Calculated properties

MACE-MPA-0 (machine-learned potential) run on Zr4PN2 (Cmcm), O substituting for N, 1 in 8 finished: substitution energy = -1.68 eV
SevenNet-l3i5 (machine-learned potential) run on V2W (P-3m1) finished: volume = 14.3 Å³/atom
DFT (r2SCAN) run on SrAg4In8 (C2/m), In_i^0 defect, simulation box of 26 atoms finished: largest shift of a host atom = 2.409 Å
hybrid DFT (HSE06) run on Y2FeAl6 (Fm-3m) (remark: doubtful) finished: density of states within about 0.4 eV of the Fermi level = 0.270 states/eV per atom, spin polarisation near the Fermi level = -18.66 %, largest spin moment on one atom = 2.604 μB
B3LYP run on Rb4ZnP2 (R-3m) finished: calculated band gap = 1.86 eV
DFT (PBEsol) run on (100) VPt2Pd6 surface (Fmmm), 7.7 Å thin film finished: surface energy = 2.17 J/m2
DFT (r2SCAN) run on Sr2Cu3Ga4Ge (P-4m2) finished: density of states within about 0.4 eV of the Fermi level = 0.380 states/eV per atom
hybrid DFT (HSE06) run on Co2AlSi, (110) film, ~8 Å thick, indexed on the ordered crystal's axes, outermost Al replaced by Zn (remark: doubtful) finished: work function = 4.74 eV
AM05 run on Y6BiO12 (R-3) finished: density of states within about 0.4 eV of the Fermi level = 0.587 states/eV per atom
DFT (r2SCAN) run on FrLiWO4 (I-4), v_Fr^0 defect, simulation box of 28 atoms finished: mean outward shift of the defect site's first shell of neighbours = 0.017 Å, largest shift of a host atom = 0.176 Å
PBE0 run on magnesium cyanamide (Pnma), O_N defect (site 2 of 2), 1 in every 16 substituted finished: calculated widest gap near the Fermi level = 3.525 eV, calculated gap between filled and empty levels = 3.525 eV, net spin moment of the cell = 1 μB, largest spin moment on one atom = 0.208 μB
PET-MAD-S 1.6 (machine-learned potential) run on Mg2Pb3S3Se2 (R-3m), (11-20) surface, 8.0 Å film finished: surface energy = 0.35 J/m2
N12-SX run on (100) CsLiCdTe2 surface (I-4m2), 9.2 Å thin film finished: ionization energy = 5.15 eV
TM run on Y6AsSb5 (C2/m) (remark: doubtful: it includes the strain energy of another functional's geometry) finished: energy of formation = -1.27 eV/atom
hybrid DFT (HSE06) run on PdNi2InSb (P3m1), In_Pd^0 defect, simulation box of 30 atoms finished: density of states within about 0.4 eV of the Fermi level = 0.371 states/eV per atom
DFT (LDA) run on Cu2CrGaO4 (C2/m), Pb_Cu defect, 1 in every 8 substituted (remark: doubtful: it includes the strain energy of another functional's geometry) finished: substitution energy = 0.96 eV
HISS run on Pd4Ga3Ge (R3) finished: density of states within about 0.4 eV of the Fermi level = 0.180 states/eV per atom
hybrid DFT (HSE06) run on In2TaNbO8 (P2) finished: energy of formation = -2.44 eV/atom
DFT (r2SCAN) run on (110) Mn2CoZn surface (P4mm), 8.0 Å thin film (remark: doubtful) finished: work function = 4.80 eV
HSEsol run on (100) NaLiSeO4 surface (I-4), 10.5 Å thin film finished: calculated smallest direct gap = 5.882 eV
DFT (r2SCAN) run on (001) β-Mn-type Mo3Al2C surface, 3.4 Å thin film finished: calculated band gap = 0.00 eV; vs experiment: bulk Mo3Al2C (P4132): band gap 0 eV (a metal, no gap)
DFT (r2SCAN) run on MgZrNb2O8 (P2), Lu substituting for Zr, 1 in 4 finished: substitution energy = 2.47 eV
hybrid DFT (HSE06) run on Ti2NbMo3 (Amm2) finished: density of states within about 0.2 eV of the Fermi level = 0.632 states/eV per atom
MACE-MPA-0 (machine-learned potential) run on (010) vanadium monosulfide surface (Pnma), 6.3 Å thin film finished: surface energy = 1.07 J/m2
DFT (PBEsol) run on (101) Sc5ZrAu4 surface (P4/mmm), 9.8 Å thin film finished: surface energy = 1.62 J/m2
hybrid DFT (HSE06) run on VSnPt2Se8 (C2/m), sheet, 1 layer (remark: doubtful: it includes the strain energy of another functional's geometry) finished: energy of formation = -0.49 eV/atom
hybrid DFT (HSE06) run on HfZr2N3 (P21/m) finished: calculated band gap = 0.00 eV
hybrid DFT (HSE06) run on (100) Sc5Fe surface (C2/m), 10.2 Å thin film (remark: doubtful: it includes the strain energy of another functional's geometry) finished: surface energy = 1.10 J/m2
SevenNet-l3i5 (machine-learned potential) run on Co2Pt3Cu (P4/mmm) finished: elastic constant C44 = 98.38 GPa, Poisson's ratio (Hill average) = 0.330, longitudinal speed of sound in a polycrystal = 4.361 km/s, transverse speed of sound in a polycrystal = 2.195 km/s, elastic Debye temperature = 307.2 K
r2SCAN+D3(BJ)-ATM run on (001) CuPdBiSe3 surface (P212121), 20.0 Å thin film finished: ionization energy = 5.22 eV
rev-vdW-DF2 run on HfCuAl5 (P4/mmm), B_i^0 defect, 28-site supercell, all Δμ = 0 relative to the elemental phases (remark: doubtful: it includes the strain energy of another functional's geometry) finished: defect formation energy = 1.10 eV
DFT (PBEsol) run on Mg2Cd3SeTe4 (R3m) finished: lowest optical phonon at the zone centre (negative if imaginary) = 19.88 cm⁻¹